First-principles data

formula & symmetry & system & functional & result & measured \\
\hline
hexagonal Sn3RhRu2Pa3 & P-62m & - & DFT (r2SCAN) & formation energy per atom -0.62 eV atom⁻¹ & - \\
tetragonal Mo2W2TlNa2O12 & P42/nnm & - & DFT (r2SCAN) & formation energy per atom -2.10 eV atom⁻¹ & - \\
monoclinic TlLa2Mo2O12As & C2/c & - & DFT (r2SCAN) & net magnetic moment μ 0.00 Bohr magnetons per atom & - \\
tetragonal TaSiAs & P4/nmm & spin-orbit: if heavy & the Boltzmann equation for a metal (on r2SCAN's electron-phonon coupling, with PBEsol's spin-orbit correction) & phonon contribution to the electrical resistivity at 300 K at the r2SCAN level, with any spin-orbit coupling (SOC) correction included 61.22 μΩ·cm; phonon-limited resistivity at 300 K along the most conductive direction (r2SCAN, with any spin-orbit correction) 58.83 μΩ·cm; resistivity along the most resistive direction divided by that along the least resistive (r²SCAN, any spin-orbit correction included) 1.13; r2SCAN electron mean free path at 300 K, including any spin-orbit correction 7.3 nm; Drude relaxation time at 300 K 16.1 fs; r2SCAN resistivity of a square wire of width 8 nm at 300 K, including any spin-orbit correction 108.9 μΩ·cm & - \\
Cr2Al4SiB2 & Cmmm & - & DFT (r2SCAN) & hyperbolic bandwidth 0.00 eV; C*ab 3; CIELAB L* 87; a* value 3; b* component in CIE L*a*b* color space 1; smallest principal plasma frequency ħω_p 1.85 eV & - \\
orthorhombic GaTaSi & Cmcm & - & r2SCAN+D4 & bulk modulus 174 GPa & - \\
orthorhombic GaCsBr4 & Pnma & - & DD-r2SCANH with spin-orbit coupling & calculated energy band gap 6.49 eV & - \\
Y2Cu2O5 & Pna21 & - & r2SCAN+U & formation energy per atom -2.54 eV atom⁻¹ & formation enthalpy = -2210 kJ/mol (powder, 298.15 K) \\
CsSr2LaNi8P8 & P4/nmm & - & DFT (r2SCAN) & formation energy per atom -0.84 eV atom⁻¹ & - \\
orthorhombic Zn3Ni2Sc2Li3Sb5 & Imm2 & - & DFT (r2SCAN) & volume per atom 19.6 Å^3/atom & - \\
tetragonal Ga2ZnHf & P4/mmm & (101)-oriented surface & DFT (r2SCAN) & E_vac − EF 4.09 eV & - \\
orthorhombic Ba2SiO4 & - & - & r2SCAN0 & net magnetic moment μ 0.00 Bohr magnetons per atom & - \\